Computed values

Calculations on reedmergnerite (NaSi<sub>3</sub>BO<sub>8</sub>) with vdW-DF3-opt2 yield a bulk modulus of 75 GPa. Experimentally, it has a bulk modulus of 68.7 GPa (triclinic feldspar, B ordered in T1o, high-pressure powder X-ray diffraction).
Calculations on Nb<sub>4</sub>AlC<sub>3</sub> MAX phase with vdW-DF2 yield a bulk modulus of 190 GPa.
Calculations on hcp ruthenium (P6<sub>3</sub>/mmc) with r2SCAN yield a bulk modulus of 340 GPa. Experimentally, Ru (P63/mmc) has a bulk modulus of 320.8 GPa (300 K).
With r2SCAN, we obtain for alpha-zirconium a bulk modulus of 95 GPa. When it is measured, the bulk modulus is 91 GPa (hexagonal).
Calculations on lutetium manganite (LuMnO<sub>3</sub>) (P6<sub>3</sub>cm) with HSEsol yield a bulk modulus of 188 GPa.
With vdW-DF2, we obtain for AlB2-type vanadium diboride (P6/mmm) a bulk modulus of 257 GPa. When it is measured, the bulk modulus is 322 GPa.
With vdW-DF-cx, we obtain for YAG (YAG) a bulk modulus of 180 GPa. In the lab, Y3Al5O12 (Ia-3d) shows a bulk modulus of 186 GPa (garnet).
Calculations on half-Heusler zirconium nickel tin (F-43m) with PBE+D3 yield a bulk modulus of 132 GPa.
Calculations on cobalt carbonate (CoCO<sub>3</sub>) (R-3c) with BEEF-vdW, Reuss's bound, as under hydrostatic pressure yield a bulk modulus of 100 GPa. In the lab, CoCO3 (R-3c) shows a bulk modulus of 125 GPa (calcite structure, powder, 300 K, high-pressure energy-dispersive XRD).
With AM05, Reuss's bound, as under hydrostatic pressure, we obtain for calcite-type zinc carbonate a bulk modulus of 118 GPa. In the lab, ZnCO3 (R-3c) shows a bulk modulus of 124 GPa (compression equation of state).
Calculations on perovskite calcium stannate with revPBE+D3 yield a bulk modulus of 147 GPa. Experimentally, it has a bulk modulus of 163 GPa (high-pressure diffraction).
Calculations on titanium tin carbide MAX phase with r²SCANh yield a bulk modulus of 148 GPa. Experimentally, Ti2SnC (P63/mmc) has a bulk modulus of 152 GPa (MAX phase).
With optB88-vdW, we obtain for wurtzite copper hydride a bulk modulus of 106 GPa. Measurements on CuH (P63mc) find a bulk modulus of 72.5 GPa (298 K, DAC XRD compression).
Calculations on HgIn2Te4 (I-42m) with vdW-DF2 yield a bulk modulus of 21 GPa. Measurements on it find a bulk modulus of 29.9 GPa (defect stannite, single crystal, ultrasonic pulse superposition).
With revPBE, we obtain for NaCl-type tin telluride a bulk modulus of 37 GPa. Experiment gives it a bulk modulus of 44.7 GPa (cubic, single crystal, 150 K, from single-crystal elastic constants).
Calculations on rock-salt KBr (Fm-3m) with rev-vdW-DF2 yield a bulk modulus of 16 GPa. Measurements on it find a bulk modulus of 15.4 GPa (298 K, compressibility).
Calculations on brucite Mg(OH)2 (P-3m1) with rVV10 yield a bulk modulus of 55 GPa. When it is measured, the bulk modulus is 40 GPa (brucite, 298 K).
With revPBE, we obtain for beryllium (Be) (P6<sub>3</sub>/mmc) a bulk modulus of 119 GPa. When it is measured, the bulk modulus is 115.1 GPa.
Calculations on KAl3(SO4)2(OH)6 (R-3m) with r2SCAN yield a bulk modulus of 64 GPa.
Calculations on PrRu4P12 (#204) with OFR2 yield a bulk modulus of 172 GPa. Experimentally, it has a bulk modulus of 207 GPa (filled skutterudite).
Calculations on cubic boron phosphide with revPBE+D3 yield a bulk modulus of 175 GPa. Experiment gives it a bulk modulus of 173 GPa.
With RPBE, we obtain for hexagonal titanium diboride a bulk modulus of 242 GPa. Measurements on it find a bulk modulus of 237 GPa.
With HSEsol, we obtain for zirconium dodecaboride (ZrB<sub>12</sub>) (Fm-3m) a bulk modulus of 250 GPa. Experimentally, it has a bulk modulus of 234 GPa (from elastic constants measured at low temperature).
With AM05, we obtain for geikielite (magnesium titanate) (R-3) a bulk modulus of 168 GPa. When it is measured, the bulk modulus is 161 GPa (single crystal, high-pressure single-crystal X-ray diffraction).
Calculations on iridium triarsenide (IrAs<sub>3</sub>) (Im-3) with MS2 yield a bulk modulus of 147 GPa. In the lab, it shows a bulk modulus of 150 GPa (skutterudite).
With BEEF-vdW, we obtain for L12 scandium trialuminide a bulk modulus of 90 GPa. Experiment gives it a bulk modulus of 91.5 GPa (L12 ordered cubic, 298 K).
Calculations on Bi2Ga4O9 (Pbam) with HSE06 yield a bulk modulus of 100 GPa. Experiment gives it a bulk modulus of 102 GPa (synchrotron powder XRD in diamond anvil cell).
Calculations on Mg<sub>7</sub>Si<sub>4</sub>O<sub>14</sub>(OH)<sub>2</sub> (C2) with r²SCAN+D4 yield a bulk modulus of 150 GPa. In experiments on Mg1.75SiH0.5O4 (alloy, hydrous wadsleyite, Imma), the bulk modulus is 153 GPa (single crystal, 298 K, K0' fixed at 4, X-ray diffraction).
With vdW-DF2, we obtain for NdB6 (Pm-3m) a bulk modulus of 166 GPa. As measured, NdB6 (Pm-3m) has a bulk modulus of 205 GPa (single crystal, 200 K, ultrasonic).
With revPBE, we obtain for xenotime terbium phosphate a bulk modulus of 121 GPa.
With r2SCAN, we obtain for eta-TiNi3 (P63/mmc) a bulk modulus of 214 GPa.
With HSE06, we obtain for magnesium chromite (MgCr<sub>2</sub>O<sub>4</sub>) (Cmcm) a bulk modulus of 205 GPa. In experiments on it, the bulk modulus is 185.4 GPa (with its pressure derivative fixed at 4, by x-ray diffraction under pressure).